{"formula": "PbCdLi2", "sg": "Fm-3m", "xc": "r2SCAN meta-GGA", "bulk modulus K [GPa]": 36}
{"formula": "Al2GaB3N6", "sg": "P-6m2", "xc": "rVV10", "average volume per atom [Å^3/atom]": 12.8}
{"formula": "L10 PdPt", "xc": "DFT (PBE)", "electronic DOS in a window of about ±0.2 eV centered on the Fermi energy [states/eV per atom]": 1.899, "mean Fermi velocity ⟨vF⟩ [10⁵ m/s]": 3.223}
{"formula": "tetragonal tin(II) fluoride", "experiment": "SnF2 (P212121): volume = 18.11 Å³/atom (diffraction)", "xc": "LAK", "average volume per atom [Å^3/atom]": 18.0}
{"formula": "Cr4InAuS8", "sg": "F-43m", "case": "no spin", "xc": "DFT (PBEsol)", "energy difference ΔE relative to the ferromagnetically initialised solution [meV per Cr atom]": 326.0}
{"formula": "MoW2", "sg": "Cmme", "xc": "DFT-LDA", "average volume per atom [Å^3/atom]": 15.4}
{"formula": "ordered Ba0.5Sr0.5ZrO3", "sg": "P4/mmm", "case": "at 6 GPa", "xc": "HSE06@PBE", "calculated minimum direct band gap [eV]": 5.248}
{"formula": "SrCsClI2", "sg": "P4/mmm", "xc": "MACE-MPA-0 (machine-learned potential)", "shear modulus (VRH average) [GPa]": 6.83, "E_Hill [GPa]": 17.53, "elastic stiffness c11 [GPa]": 31.00, "elastic stiffness c12 [GPa]": 3.64, "elastic stiffness c13 [GPa]": 2.70, "elastic stiffness c33 [GPa]": 42.67}
{"formula": "stannic oxide", "case": "isolated sheet", "xc": "DFT-LDA", "IP [eV]": 8.98}
{"formula": "Ag3Ir3Sb2", "sg": "P4mm", "xc": "MACE-MPA-0 (machine-learned potential)", "minimum optical phonon frequency ω_min at the Γ point (imaginary modes negative) [cm⁻¹]": 51.14}
{"formula": "metatelluric acid", "sg": "P2_12_12_1", "xc": "r2SCAN+rVV10", "electron effective mass m* [mₑ]": 0.56}
{"formula": "ordered Cd0.5Zn0.5S0.5Se0.5", "sg": "P3m1", "xc": "CHGNet 0.3.0+D3(BJ) (machine-learned potential)", "elastic stiffness c44 [GPa]": 9.10, "νH": 0.391, "longitudinal acoustic velocity (polycrystalline average) [km/s]": 3.953, "polycrystalline shear wave velocity [km/s]": 1.674, "θD^el [K]": 195.7}
{"formula": "Ti2HfSr3O9", "sg": "P4/mmm", "case": "-1% biaxial strain in the (100) plane", "xc": "DFT (PBEsol)", "E(ε) − E(0) [meV/atom]": 3.481, "mean in-plane stress σ∥ (positive = tensile) [GPa]": -4.255}
{"formula": "Co2Ru2TiTa", "sg": "Imm2", "case": "-1.5% biaxial strain in the (010) plane", "xc": "DFT (PBEsol)", "average volume per atom [Å^3/atom]": 13.3}
{"formula": "ordered Mg0.5Zn0.5Te", "sg": "P-4m2", "case": "+0.8% biaxial strain in the (110) plane", "xc": "SCAN", "calculated minimum direct band gap [eV]": 1.807}
{"formula": "ordered MoS0.5SeTe0.5", "sg": "P3m1", "case": "-0.75% biaxial strain in the (0001) plane", "xc": "PBE+D3(BJ)", "orientationally averaged effective hole mass (harmonic average) [mₑ]": 1.090, "E(ε) − E(0) [meV/atom]": 1.710, "mean in-plane stress σ∥ (positive = tensile) [GPa]": -1.686}
{"formula": "MoTaSe4", "case": "isolated sheet, +1% uniaxial strain in its plane, at right angles to a shortest lattice vector", "xc": "SCAN", "electronic DOS in a window of about ±0.2 eV centered on the Fermi energy [states/eV per atom]": 0.490}
{"formula": "TaAgN2", "sg": "R-3m", "experiment": "a = 3.141, c = 18.81 Å (powder)", "xc": "DFT (PBEsol)", "cell length a [Å]": 3.121, "unit cell dimension c [Å]": 17.55, "density ρ [g/cm3]": 10.66, "average nearest-neighbour interatomic distance [Å]": 2.217}
{"formula": "Ni2Co5Fe7", "sg": "P2/m", "case": "+2% biaxial strain in the (001) plane", "xc": "DFT (PBEsol)", "total magnetic moment per atom [μB per atom]": 2.05}
{"formula": "SnTi2Pb3O9", "sg": "Pm", "xc": "LAK", "average volume per atom [Å^3/atom]": 13.5}
{"formula": "ordered Sn0.7Si0.3", "sg": "Imm2", "xc": "PET-OMAD-S (machine-learned potential)", "bulk modulus K [GPa]": 60}
{"formula": "ordered Ga0.5Al0.5P0.5As0.5", "sg": "Pmm2", "case": "-1.6% uniaxial strain along [010]", "xc": "DFT (PBEsol)", "remark": "without LO-TO splitting", "highest phonon wavenumber at q = 0 (without LO–TO splitting) [cm⁻¹]": 428}
{"formula": "ZnPbAl", "sg": "P4mm", "xc": "SevenNet-0 (machine-learned potential)", "minimum optical phonon frequency ω_min at the Γ point (imaginary modes negative) [cm⁻¹]": 21.37}
{"formula": "SnCdSe2", "sg": "P-6m2", "case": "on the lattice of CdSnS2", "xc": "DFT-LDA", "electronic DOS in a window of about ±0.2 eV centered on the Fermi energy [states/eV per atom]": 0.326}
{"formula": "Mn4Hf9As", "sg": "P6_3/mmc", "xc": "DFT (PBE)", "average volume per atom [Å^3/atom]": 18.5}
{"formula": "TaSbO5", "sg": "Pm", "case": "+3.6% uniaxial strain along [010]", "xc": "DFT (PBE)", "cell length a [Å]": 3.885, "b [Å]": 4.002, "unit cell dimension c [Å]": 6.851, "density ρ [g/cm3]": 6.222, "average nearest-neighbour interatomic distance [Å]": 1.964, "shortest Sb–X distance (X in the first shell) [Å]": 1.959}
{"formula": "VZrHf2N4", "sg": "Cmmm", "xc": "PET-OMat-S (machine-learned potential)", "average volume per atom [Å^3/atom]": 11.2}
{"formula": "SnTi2O6", "sg": "C2", "xc": "rigid-ion Morse (force field)", "remark": "doubtful", "average volume per atom [Å^3/atom]": 20.7}
{"formula": "CdZnCl4", "case": "sheet, +2% biaxial strain in its plane", "xc": "DFT (PBE)", "IP [eV]": 7.94}
{"formula": "B2PN", "sg": "P-4m2", "case": "-2.4% biaxial strain in the (001) plane, other dimensions held", "xc": "DFT (PBEsol)", "remark": "doubtful: the gap is so narrow that the bands may be inverted", "orientationally averaged effective hole mass (harmonic average) [mₑ]": 0.202}
{"formula": "FeSbO4", "sg": "Cmmm", "case": "+1.2% uniaxial strain along [010]", "xc": "r2SCAN meta-GGA", "average volume per atom [Å^3/atom]": 11.2}
{"formula": "SnPdSb2", "sg": "R3m", "xc": "PET-OMat-S (machine-learned potential)", "elastic stiffness c44 [GPa]": 5.19, "νH": 0.431, "longitudinal acoustic velocity (polycrystalline average) [km/s]": 3.109, "polycrystalline shear wave velocity [km/s]": 1.081, "θD^el [K]": 115.8}